| crystal | symmetry | case | method | remark | highest-frequency Γ mode without LO–TO splitting [cm^-1] | measured |
|---|---|---|---|---|---|---|
| zinc-blende mercury selenide | F-43m | - | DFT (PBE) | without LO-TO splitting | 114 | highest zone-centre phonon = 132 cm⁻¹ (far-infrared reflectivity) |
| L10 PdHg | - | - | DFT (PBE) | without LO-TO splitting | 147 | - |
| GaInPSb | R3m | +0.8% uniaxial strain along [0001] | DFT (PBEsol) | without LO-TO splitting | 326 | - |
| beta-GaSe | P63/mmc | -0.75% biaxial strain in the (0001) plane | PET-MAD-S 1.6+D3(BJ) (machine-learned potential) | without LO-TO splitting | 307 | unstrained GaSe (hexagonal layered (beta), P63/mmc): highest zone-centre phonon = 306.4 cm⁻¹ (single crystal, Raman scattering) |
| Pt7Au | Fm-3m | - | GFN1-xTB (tight binding) | without LO-TO splitting | 158 | - |
| wurtzite copper hydride | - | (10-10) plane strained biaxially by +2%, remaining dimensions unchanged | CHGNet 0.3.0 (machine-learned potential) | without LO-TO splitting | 1015 | - |
| zinc-blende indium arsenide | F-43m | (001)-plane biaxial strain: -1% | DFT (PBEsol) | doubtful: the smearing may have much effect on the result; without LO-TO splitting | 211 | unstrained InAs (F-43m): highest zone-centre phonon = 217 cm⁻¹ (at room temperature, by Raman scattering) |
| zinc-blende gallium nitride | - | (110)-plane biaxial strain: +1.2% | Tersoff (force field) | without LO-TO splitting | 774 | unstrained GaN (F-43m): highest zone-centre phonon = 552 cm⁻¹ |
| NbCoPb | F-43m | (110)-plane biaxial strain: +1.5% | DFT (PBEsol) | without LO-TO splitting | 240 | - |
| CdTiO2S | P4/mmm | - | RPBE | without LO-TO splitting | 428 | - |
| fluorite-type nickel disilicide | - | - | DFT (PBE) | without LO-TO splitting | 313 | - |
| rock-salt titanium carbide | - | under 3 GPa pressure | MEAM (force field) | without LO-TO splitting | 692 | - |